Simulation summary

crystal; space group; functional; E_form [eV atom⁻¹]; experiment
PdBe5; F-43m, No. 216; r2SCAN; -0.32; -
Sc3NiPd2Al3; P-62m; r2SCAN; -0.81; -
Ac2AgAu3; Pmm2, No. 25; r2SCAN; -0.79; -
HfPdAgZn; F-43m; r2SCAN; -0.33; -
BaPdZnAl; R3m, No. 160; r2SCAN; -0.52; -
SrY2Ni4Ga2; C2/m; r2SCAN; -0.47; -
TaNi2; I4/mmm, No. 139; r2SCAN; -0.32; -
ordered PuBr0.5Cl1.5; C2/m, No. 12; r²SCAN+rVV10; -2.13; -
RbAu(N3)4; C2/c; r2SCAN; 0.49; -
Ca5PuTe6; C2/m; r²SCAN+rVV10; -1.82; -
ScAu4; I4/m; r2SCAN; -0.58; formation enthalpy -286.5 kJ/mol (high-temperature direct synthesis calorimetry)
Na2Pd2USe4; C2/m, No. 12; r2SCAN; -1.06; -
ZnGe12Si16P3; P1, No. 1; r2SCAN; 0.02; -
Co4Ni15Ga; P4/mmm, No. 123; r2SCAN; -0.04; -
Ag3Au; I4/mmm, No. 139; r2SCAN; -0.06; -
Cs2LiBaBr5; Cmc2_1, No. 36; r²SCAN+rVV10; -2.11; -